Simulation summary

Crystal  Symmetry  Case  Method  Result  measured
Cd3Ga2O6  R3m  -  SevenNet-0 (machine-learned potential)  elastic stiffness constant C$_{44}$ 19.01 GPa  -
NaCl-type holmium monobismuthide  -  +4.5% shear deformation between [110] and [001]  DFT-PBEsol  ⟨d$_{NN}$⟩ 3.140 angstrom; shortest Bi nearest-neighbour distance 3.140 angstrom; longest Bi bond length in the first coordination shell 3.141 angstrom  -
HfGeSi$_{2}$O$_{8}$  Pm, #6  (010)-plane biaxial strain: +3%  DFT-PBE  directional harmonic mean hole mass ⟨1/m$_{h}$*⟩⁻¹ 1.817 m_e  -
Ni$_{2}$PCl  P-4m2, #115  (001)-plane biaxial strain: +1%  WC  lowest ω$_{opt}$(Γ) (< 0 if imaginary) 101.7 cm^-1  -
AgBS$_{2}$  I-42d, #122  -  DFT-PBE  electron band mass 0.38 m_e  -
4H-SiC  P63mc  -  HSE06@PBE  calculated energy band gap 3.22 eV  band gap = 3.28 eV (4H)
SrPbHf$_{2}$O$_{6}$  I-42m, #121  -  DFT-PBEsol  volume per atom 13.5 Å³ per atom  -
MnFeCoPd  P4mm, #99  -  DFT-PBEsol  ΔH$_{f}$ 0.09 eV per atom  -
LiBiCl$_{4}$  -  two-dimensional (2D) nanosheet  DFT-PBE  directional harmonic mean hole mass ⟨1/m$_{h}$*⟩⁻¹ 1.158 m_e  -
stannic oxide  -  two-dimensional (2D) nanosheet, uniaxially strained in-plane by +1%, normal to a shortest lattice vector  DFT-HSE06  EA 5.20 eV  -
beta-gallium monosulfide  P6$_{3}$/mmc, #194  -  DFT (LDA)  volume per atom 20.7 Å³ per atom  volume = 21.57 Å³/atom (diffraction)
BaPbTiSnO$_{6}$  P4$_{2}$/mmc, #131  -  CHGNet 0.3.0 (machine-learned potential)  volume per atom 13.6 Å³ per atom  -